compound	symmetry	system	experiment	functional	remark	result
cubic CsVN2	Fd-3m, cubic	uniaxial [110] strain of +1%	-	vdW-DF3-opt1	-	strain energy 0.679 meV per atom; σ_uniaxial (tensile > 0) 1.263 GPa
rhombohedral Al5P2BiSb2	R3m, rhombohedral	-	-	DFT (PBEsol)	-	calculated band gap 0.00 eV
orthorhombic Cd2SeTe	Pmmn, orthorhombic	-	-	SevenNet-l3i5 (machine-learned potential)	-	enthalpy of formation -0.38 eV atom⁻¹
orthorhombic TaCuAl	Imma, orthorhombic	-	-	EAM (force field)	doubtful: it relaxed to a cell whose proportions differ from the given one's by over 8%; without LO-TO splitting	maximum zone-center phonon frequency (no LO-TO splitting) 445 cm^-1
cubic Zr3GaC	Pm-3m, cubic	-	-	DFT (PBEsol)	-	volume 17.8 Å^3/atom
MgBeCd4S6	Cm	-	-	DFT (PBEsol)	-	volume 22.2 Å^3/atom
Y3Zn2Ga	P-3m1	+1.6% biaxial strain in the (0001) plane	-	HSEsol	-	calculated band gap 0.00 eV
tetragonal Nb2WAl	P4/mmm, tetragonal	-	-	optPBE-vdW	-	B_0 178 GPa
Ga4AlBP4Sb2	Cm	-	-	DFT (PBEsol)	-	volume 20.9 Å^3/atom
hexagonal Y3Rh2AuIn3	P-62m, hexagonal	-	-	PET-OMAD-S (machine-learned potential)	-	B_0 96 GPa
orthorhombic TaRuCoCu	Pmmm, orthorhombic	-	-	hybrid DFT (HSE06)	doubtful: it includes the strain energy of another functional's geometry	enthalpy of formation -0.15 eV atom⁻¹
tetragonal Ba2NiO2F2	I4/mmm, tetragonal	-	-	SevenNet-l3i5 (machine-learned potential)	-	single-crystal elastic constant C44 31.28 GPa; isotropic Poisson ratio (VRH) 0.295; longitudinal wave velocity of the polycrystalline aggregate 4.764 km s⁻¹; polycrystalline transverse sound velocity 2.570 km s⁻¹; Debye characteristic temperature from elastic data 327.2 K
CuAlC4N4	P-43m	-	-	LAK	-	volume 20.0 Å^3/atom
tetragonal Rh2CoGe	I4/mmm, tetragonal	-	-	SevenNet-l3i5 (machine-learned potential)	-	single-crystal elastic constant C44 101.0 GPa; isotropic Poisson ratio (VRH) 0.388; longitudinal wave velocity of the polycrystalline aggregate 5.294 km s⁻¹; polycrystalline transverse sound velocity 2.263 km s⁻¹; Debye characteristic temperature from elastic data 319.5 K
B2 TiAu	Pm-3m	at 2.5 GPa	-	r2SCAN+SOC	doubtful	net magnetic moment μ 0.54 μ_B/atom
Ba3NiO4	R-3c	+0.5% biaxial strain in the (0001) plane	-	DFT (r2SCAN)	-	net magnetic moment μ 0.25 μ_B/atom
orthorhombic VCu5	Cmmm, orthorhombic	-	-	MACE-MPA-0 (machine-learned potential)	-	enthalpy of formation 0.13 eV atom⁻¹
simple cubic BaBiO3	-	at 16 gigapascals	BaBiO3 (C2/m) at ambient pressure: volume 16.35 Å³/atom (diffraction)	DFT (PBEsol)	-	volume 14.9 Å^3/atom
tetragonal Lu4ZrAg5	P4/mmm, tetragonal	lattice fixed to that of Sc4ZrAg5	-	PET-OMat-S (machine-learned potential)	-	single-crystal elastic constant C44 51.24 GPa; isotropic Poisson ratio (VRH) 0.370; longitudinal wave velocity of the polycrystalline aggregate 3.793 km s⁻¹; polycrystalline transverse sound velocity 1.722 km s⁻¹; Debye characteristic temperature from elastic data 211.8 K
Co3PtNi4	P4/mmm	-	-	MACE-MPA-0 (machine-learned potential)	-	enthalpy of formation 0.01 eV atom⁻¹
tetragonal CO2	P42/mnm, tetragonal	starting from the P41212 structure	-	DFT (r2SCAN)	doubtful: it includes the strain energy of another functional's geometry	structural energy difference relative to the P42/mnm form -0.11 meV per atom
trigonal TaMoSi2C4	P3m1, trigonal	at 2 gigapascals	-	DFT (PBEsol)	-	volume 11.6 Å^3/atom
cubic BaInO3	Pm-3m, cubic	-	-	TPSS	-	enthalpy of formation -1.82 eV atom⁻¹
tetragonal Zn4SSePo2	I-42m, tetragonal	+3% strain along the [110] axis, no transverse cell relaxation	-	hybrid DFT (HSE06)	-	calculated minimum direct band gap 0.794 eV